DFT results

Gd2CoMnO6 in P21/c / PBE+U / atomic volume: 12 A^3/atom
orthorhombic Hg2SSe in No. 38 / rVV10 / atomic volume: 25 A^3/atom
beta-MnO2 in No. 136 / GGA-PBEsol (remark: not the ground state) / atomic volume: 9 A^3/atom [experiment: volume 9.25 Å³/atom (diffraction)]
fluorite-type CuAl2 / GGA-PBE / atomic volume: 16 A^3/atom [experiment: CuAl2 (I4/mcm): volume 14.96 Å³/atom (diffraction)]